DFT results

compound; space group; system; functional; remark; work function [eV]; experiment
K2AlF6; -; (10-10) film, about 10 Å thick (on the ordered crystal's own axes), with Na for the outermost K; TM; -; 8.4; -
La₃RhAl₃Sn₂; P6̄2m, #189; (101̄0) slab, 6.4 Å slab; r2SCAN+SOC; -; 3.4; -
Pt2B; -; (010) film, about 8 Å thick, with Au for the outermost Pt; r²SCAN; -; 4.8; -
V₂In; I4/mmm, #139; (100) slab, 4.7 Å slab; HSE12s; -; 3.5; -
Hf₂C; Fd3̄m, #227; (110) slab, 8.1 Å slab; r2SCAN+SOC; -; 3.4; -
La₂Rh₂Ga; Cmce, #64; (110) slab, 5.1 Å slab; PBEsol; -; 3.2; -
1T'-WTe₂; P2₁/m, #11; sheet, 3 layers thick; r2SCAN+D3(BJ); -; 4.6; WTe2 (Pmn21): work function = 4.9 eV ((001) face, laser ARPES)
RuZnO₄; P2/c, #13; (001) slab, 10.0 Å slab; optPBE-vdW; -; 6.2; -
WMo₄Ge₁₀; Fmmm, #69; (001) slab, 11.7 Å slab; LDA; -; 4.4; -
Co3Zn; P-6m2; (11-20) surface, 6.3 Å film; HSE12s; doubtful: the cells may be in different spin or electronic states, so their differences needn't come from the stated change; 4.3; -
NbV2W3Mo6; Cmmm; (010) surface, 4.7 Å film; r²SCAN; -; 4.0; -
BaSi₂; C2/m, #12; (010) slab, 10.4 Å slab; MS1; -; 3.2; -
YZr₄Ru₅; P4/mmm, #123; (110) slab, 4.6 Å slab; HSE06; -; 3.9; -
Hf₄ZrRh; P4/mmm, #123; (110) slab, 6.8 Å slab; PBEsol; -; 4.0; -
Pt₅Al; Cmmm, #65; (010) slab, 17.5 Å slab; r2SCAN+SOC; -; 5.5; -
Sr₆Pt₂Pd; -; (10-10) film, with a thickness of about 13 Å, orientation given in the ordered crystal's own axes; HSE06; doubtful: this k-mesh is coarse for a metal; 2.8; -
ScSe; P6₃/mmc, #194; (112̄0) slab, 3.7 Å slab; LDA; -; 4.0; -
MgPdGa; -; (10-10) film, with a thickness of about 8 Å, orientation given in the ordered crystal's own axes; PBEsol; -; 4.3; -
YRh₂Zn₂; P4/mbm, #127; (100) slab, 10.8 Å slab; HSE12; -; 4.3; -
Nb₂W₈Mo; C2/m, #12; (001) slab, 6.8 Å slab; HSE06; -; 3.8; -
Ba₅Mg; C2/m, #12; (100) slab, 6.8 Å slab; r²SCAN; -; 2.4; -
Pt₄Cu; I4/m, #87; (100) slab, 9.1 Å slab; HSE06; -; 5.2; -
CrGe₂; Pnma, #62; (001) slab, 8.2 Å slab; r²SCAN; doubtful; 3.9; -
MgZrPdAg; F4̄3m, #216; (110) slab, 4.6 Å slab; HSE06; -; 4.0; -
Hf₂TiMoN₂; Amm2, #38; (010) slab, 14.9 Å slab; r²SCAN; -; 3.8; -
rutile-type MoO₂; -; (110) slab, 13.9 Å slab; HSE06; -; 5.7; MoO2 (monoclinic distorted rutile, P21/c): work function = 5.15 eV (VLEED)
Pd₆CuZn₂; Fmmm, #69; (100) slab, 6.0 Å slab; PBEsol; -; 5.1; -
Mg₂YNi; Cmcm, #63; (001) slab, 12.3 Å slab; PBEsol; -; 3.2; -
ZrCu₂In; -; (110) film, ca. 9 Å thick, outermost copper exchanged for silver; HISS; doubtful: this k-mesh is coarse for a metal; 4.8; -
NiSn; -; (11-20) film, ca. 14 Å thick, outermost tin exchanged for antimony; PBEsol; -; 4.7; -
WCrO₄; Cmmm, #65; (010) slab, 13.4 Å slab; HSE03; "not the ground state; doubtful: this k-mesh is coarse for a metal"; 4.7; -
VRu₃; Pm3̄m, #221; (111) slab, 6.5 Å slab; rMS-RPBEl; -; 4.7; -